First-principles data

1. GaIn2BP4 [Pm]: PET-OMat-S (machine-learned potential) E_form -0.1 eV per atom
2. silver aluminum ditelluride [R-3m]: PBEsol (remark: doubtful: it includes the strain energy of another functional's geometry) E_form -0.2 eV per atom
3. Ge7C [P3m1]: r2SCAN E_form 0.4 eV per atom
4. CsRbSnI6 [F-43m]: r²SCAN+D3(BJ) E_form -1.3 eV per atom
5. B2 ScAg [Pm-3m]: vdW-DF-C09 E_form -0.3 eV per atom; vs expt.: formation enthalpy -52.5 kJ/mol
6. In5GaN5Sb [P3m1]: PET-MAD-S 1.6 (machine-learned potential) E_form -0.1 eV per atom
7. chalcopyrite ZnSnAs2 [I-42d]: PBEsol E_form -0.1 eV per atom; vs expt.: formation enthalpy -58.6 kJ/mol
8. Pb2SbAsTe5 [P3m1]: PBE (remark: doubtful: it includes the strain energy of another functional's geometry) E_form -0.2 eV per atom
9. AuCu3-type LaTl3: LDA E_form -0.4 eV per atom; vs expt.: formation enthalpy -43.27 kcal/mol (AuCu3 type, 298 K, DTA)
10. HgFeAl4Se8 [F-43m]: MACE-MPA-0 (machine-learned potential) E_form -0.6 eV per atom
11. TaNbO5 [Pmc21]: LDA E_form -3.0 eV per atom
12. W2Mo2S3Te5 [Pm]: MACE-MPA-0 (machine-learned potential) (remark: doubtful: it includes the strain energy of another functional's geometry) E_form -0.4 eV per atom
13. InAuS [Pma2]: PBEsol (remark: doubtful: it includes the strain energy of another functional's geometry) E_form 0.0 eV per atom
14. Ba2HgB2O6 [R-3m]: PBEsol (remark: doubtful: it includes the strain energy of another functional's geometry) E_form -2.3 eV per atom
15. LiAuB2Si2 [P-3m1]: PET-OMat-S (machine-learned potential) E_form 0.2 eV per atom
16. Lu2Sn2O7 [C2/m]: PBE E_form -2.3 eV per atom